Computed values

Z phase (NbCrN) by SOGGA => electronic DOS in a window of about ±0.2 eV centered on the Fermi energy 0.370 states/eV per atom
Ca₃SnF₂ in #63, +0.8% biaxial strain in the (001) plane by DFT (r2SCAN) => longest F bond length in the first coordination shell 2.305 Å, strain perpendicular to the (001) plane -0.486 %
Cd₃SnSe₄ in #121 by DFT-LDA => hole effective mass (harmonic mean over directions) 0.665 m₀
SnGe₈Pb₃ in #25 by DFT (r2SCAN) => volumetric mass density 6.480 g/cc, average nearest-neighbour interatomic distance 2.585 Å, a-axis lattice constant 4.214 Å, lattice constant b 4.305 Å, unit-cell edge length c 18.66 Å, avg. NN distance at the Pb site (4 neighbors) 2.796 Å
Mo6IrCu in Pm-3 by DFT-LDA => electronic DOS in a window of about ±0.2 eV centered on the Fermi energy 1.079 states/eV per atom
ScVO₄ in #13, -1.6% uniaxial strain along [010] by DFT (r2SCAN) (remark: without LO-TO splitting) => highest optical phonon frequency at Γ 867 cm⁻¹; vs experimental value: unstrained ScVO4 (I41/a): highest zone-centre phonon = 826.1 cm⁻¹ (powder, Raman)
In₅P₂AsNSb in #8 by BLYP => calculated band gap 0.00 eV
ZnGa₂SiN₄ in #25 by DFT (PBEsol) => E_form -0.65 eV/atom